Task: estimate the LAK result for orthorhombic CaBr2.
Answer: unit cell dimension a 6.543 angstrom, b lattice parameter 6.978 angstrom and cell length c 4.333 angstrom
When it is measured, a = 6.584, b = 6.871, c = 4.342 Å (diffraction, on the paper's own axes).